Within revPBE, Bi4GeTe7 [P-3m1, trigonal] (remark: it relaxed far from the starting structure) is found to have a calculated VBM–CBM gap of 0.8 eV. Experiment gives Bi4GeTe7 (P-3m1) a band gap of 0.21 eV (electrical resistivity).
cotunnite-type lead bromide [Pnma, orthorhombic] was studied in B3LYP, where its calculated VBM–CBM gap equals 3.9 eV. As measured, it has a band gap of 4.1 eV (8 K, two-photon excitation spectroscopy).
Within MS2, Co3Al2Si3O12 [Ia-3d] is found to have a calculated VBM–CBM gap of 2.8 eV.
Within DD-r²SCANH, praseodymium scandate [Pnma, orthorhombic] (single point on the r2SCAN geometry) (remark: 4f levels left out) is found to have a calculated VBM–CBM gap of 6.9 eV. Experimentally, it has a band gap of 4.74 eV.